First-principles data

compound; space group; case; functional; remark; result; observed
NbICl₄; I4; -; HSE06 hybrid DFT; -; calculated E_g (direct) 3.42 eV; -
thorium; Fm3̄m; -; r²SCAN+rVV10; -; calculated band gap E_g 0.00 eV; band gap 0 eV (a metal, no gap)
2H-LiTaSe₂; -; -; r2SCAN meta-GGA; -; "ρ 7.92 g cm⁻³; energy above the convex hull of competing phases 42 meV per atom; energy of cohesion 4.75 eV/atom"; -
lithium zinc orthogermanate; Pmn2₁; -; r2SCAN meta-GGA; -; "ρ 4.19 g cm⁻³; energy above the convex hull of competing phases -34 meV per atom; energy of cohesion 4.53 eV/atom"; -
zinc metavanadate; R3; -; r²SCAN+rVV10; -; net magnetic moment μ 0.00 μB per atom; -
cubic Cs3AlF6; Fm-3m; -; r2SCAN meta-GGA; -; "ρ 4.51 g cm⁻³; energy of cohesion 4.50 eV/atom"; -
CaZnSi₂O₆ clinopyroxene; -; -; r2SCAN meta-GGA; -; "largest principal effective mass of holes 6.89 m_0; VB1–VB2 splitting at the VBM 0.16 eV; closest approach in energy of the next band to the lowest conduction band in the vicinity of the CBM 2.21 eV; closest approach in energy of the top valence band to the next lower band around the VBM 0.00 eV; energy of the lowest opposite-spin conduction state above the conduction band minimum 0.00 eV; energy separation between the VBM and the opposite-spin valence band edge 0.00 eV"; -
NaLi2Sb; Fm-3m; -; r²SCAN+rVV10; -; calculated E_g (direct) 2.45 eV; -
Tl3VSe4; I-43m; -; r²SCAN+rVV10; -; net magnetic moment μ 0.00 μB per atom; -
Zr₂TiMoGa₂; Immm; -; r2SCAN meta-GGA; -; "ρ 7.16 g cm⁻³; energy above the convex hull of competing phases 15 meV per atom; energy of cohesion 5.08 eV/atom; density of states at the Fermi energy 0.72 per eV per atom"; -
HfIrSi; P6̄2m; -; a learned potential, harmonic, on a structure that the potential relaxed and DFT didn't; -; "minimum optical mode frequency at Γ from a machine-learning force field (MLFF, imaginary modes negative) 62 cm-1; highest Γ-point phonon frequency without LO-TO splitting (machine-learning potential) 404 cm-1; MLIP-predicted frequency of the softest cell-doubling mode (negative for an unstable mode) 52 cm-1; wavenumber of the largest imaginary mode from a machine-learned force field (written as negative, 0 if absent) 0 cm-1; phonon ω_max (MLIP) 422 cm-1; MLIP-predicted mean phonon wavenumber 204 cm-1"; -
K₂AgPdCl₅; P4/mmm; -; HSE06 hybrid DFT; -; "calculated E_g (direct) 2.45 eV; ρ 2.99 g cm⁻³; energy above the convex hull of competing phases 52 meV per atom"; -
Li₂Cd₂Al; R3̄m; -; r²SCAN, for the best-conducting or the mean polarisation; above a zero of ε1 at 1.12 eV that is too damped to count; lowest plasmon resonance energy (max-conductivity or avg. polarization) 9.82 eV; -
K₂BaMo₂O₈; R3̄m; -; r2SCAN meta-GGA; -; net magnetic moment μ 0.00 μB per atom; -
KSrAu2Sb2; P-3m1; -; phonons alone in PBEsol, at 300 K; -; electron mean free path λ (300 K) 16.9 nm; -
NbSeBr; R3m; -; HSE06+D3; -; net magnetic moment μ 0.00 μB per atom; -
Li₄RhH₄; I4/m; -; GGA-PBEsol; -; formation energy from the elements -0.45 eV/atom; -
spinel mercury thioindate; -; -; r2SCAN meta-GGA; -; "frequency of the highest optical mode at q = 0 neglecting LO–TO splitting 351 cm-1; ν (strongest IR line) 209 cm-1; strongest IR peak intensity normalized to the sum of all IR intensities 78 %; integrated intensity of the strongest infrared band 2528 km/mol per formula unit; total integrated infrared absorption intensity per unit volume 19.85 km/mol per Å³"; -
BaIr₂Si₂; I4/mmm; wavelength: 633, thickness: 10; r²SCAN, for the best-conducting or the mean polarisation; above a zero of ε1 at 1.20 eV that is too damped to count; lowest plasmon resonance energy (max-conductivity or avg. polarization) 8.92 eV; -
thallium(I) molybdate; C2; gap: HSE06; the Bethe-Salpeter equation (on r²SCAN's bands, from HSE06's gap); -; first bright exciton energy (based on the HSE06 gap) 3.47 eV; -
BWO; Aea2; -; r²SCAN, static, by perturbation theory; -; "static powder SHG coefficient 7.25 pm/V; zero-frequency NLO coefficient d for co-polarized fields, maximized over direction 9.90 pm/V"; -
WOSBr; C2; -; r²SCAN+rVV10; -; "ρ 6.37 g cm⁻³; energy above the convex hull of competing phases 28 meV per atom; energy of cohesion 5.24 eV/atom"; -
Tl₂ZrTeO₆; Fm3̄m; -; r2SCAN meta-GGA; without LO-TO splitting; maximum zone-center phonon frequency (no LO-TO splitting) 764 cm-1; -
HfTi₂B₄; Immm; -; r2SCAN meta-GGA; -; net magnetic moment μ 0.00 μB per atom; -